Calculated properties

HSE06 run on ZnSb2O6 (space group P-31m, #162) finished: theoretical least direct gap = 3.60 eV, theoretical band gap with spin-orbit coupling = 3.47 eV, theoretical least direct gap with spin-orbit coupling = 3.60 eV [experiment: ZnSb2O6 (P42/mnm): band gap 3.35 eV (powder, UV-vis diffuse reflectance)]
HSE06 run on lithium manganese fluoride Li2MnF5 (space group C2/c, #15) finished: theoretical least direct gap = 4.23 eV